According to PBE, a sheet of AsSbSTe2 (remark: without LO-TO splitting) has a highest-frequency Γ mode without LO–TO splitting of 230 cm-1.
According to PBE, ZnTe (space group F-43m) (-1.5% biaxial strain in the (001) plane, other dimensions held) (remark: without LO-TO splitting) has a highest-frequency Γ mode without LO–TO splitting of 182 cm-1. In experiments on unstrained ZnTe (zinc blende, F-43m), the highest zone-centre phonon is 177 cm⁻¹ (single crystal, 300 K, off-resonance Raman).
At the RPBE level, ScCu₂ (space group I4/mmm, #139) (P = 5 GPa) (remark: without LO-TO splitting) shows a highest-frequency Γ mode without LO–TO splitting of 275 cm-1.
According to r²SCAN, MnB2 (space group P6/mmm) (-3.6% biaxial strain in the (11-20) plane) (remark: not the ground state; doubtful; without LO-TO splitting) has a highest-frequency Γ mode without LO–TO splitting of 845 cm-1.
At the SevenNet-0 (machine-learned potential) level, Hg₂AsBr (space group P3m1, #156) (remark: without LO-TO splitting) shows a highest-frequency Γ mode without LO–TO splitting of 128 cm-1.
According to vdW-DF-C09, Ba2RuTaO6 (space group Fm-3m) (remark: without LO-TO splitting) has a highest-frequency Γ mode without LO–TO splitting of 788 cm-1.
At the PBEsol level, 15R-SiC (space group R3m) (+1% biaxial strain in the (0001) plane) (remark: without LO-TO splitting) shows a highest-frequency Γ mode without LO–TO splitting of 914 cm-1. Experiment gives unstrained SiC (15R, R3m) a highest zone-centre phonon of 965 cm⁻¹ (Raman).
At the PET-OMat-S (machine-learned potential) level, α-NiS (space group P63/mmc) (+2.4% biaxial strain in the (0001) plane, other dimensions held) (remark: without LO-TO splitting) shows a highest-frequency Γ mode without LO–TO splitting of 258 cm-1. Measurements on unstrained NiS (R3m) find a highest zone-centre phonon of 370 cm⁻¹ (Raman).
According to PBE+D3, trigonal Te (remark: without LO-TO splitting) has a highest-frequency Γ mode without LO–TO splitting of 127 cm-1. In the lab, it shows a highest zone-centre phonon of 141 cm⁻¹ (Raman at room temperature).
According to vdW-DF-cx, RuNiSi₂ (space group P2₁, #4) (remark: without LO-TO splitting) has a highest-frequency Γ mode without LO–TO splitting of 440 cm-1.
According to MACE-MPA-0 (machine-learned potential), Zn3HgTe4 (space group P63mc) (remark: without LO-TO splitting) has a highest-frequency Γ mode without LO–TO splitting of 164 cm-1.
According to GFN1-xTB (tight binding), SnGe (space group P63mc) (+1.2% biaxial strain in the (11-20) plane) (remark: without LO-TO splitting) has a highest-frequency Γ mode without LO–TO splitting of 233 cm-1.